{"compound": "Ca2(O2)F2", "space_group": "#12", "method": "AFQMC on the volume (with the RPA's size correction)", "bulk modulus by AFQMC [GPa]": 85.3, "volume by AFQMC [Å³ per atom]": 13.15, "correction by AFQMC to the volume [%]": 1.9}
{"compound": "CuInSiS4", "space_group": "#82", "method": "AFQMC on the volume (with the RPA's size correction)", "bulk modulus by AFQMC [GPa]": 47.2, "volume by AFQMC [Å³ per atom]": 21.43, "correction by AFQMC to the volume [%]": -1.7}
{"compound": "chalcopyrite CuGaTe2", "space_group": "#122", "expt.": "bulk modulus 44 GPa (chalcopyrite)", "method": "AFQMC on the volume (with the RPA's size correction)", "bulk modulus by AFQMC [GPa]": 55.6, "volume by AFQMC [Å³ per atom]": 27.12, "correction by AFQMC to the volume [%]": -0.8}
{"compound": "AgAsO3", "space_group": "#148", "expt.": "AgAsO3 (Pca21): volume 13.57 Å³/atom (diffraction)", "method": "AFQMC on the volume (with the RPA's size correction)", "bulk modulus by AFQMC [GPa]": 123.2, "volume by AFQMC [Å³ per atom]": 11.85, "correction by AFQMC to the volume [%]": -0.6}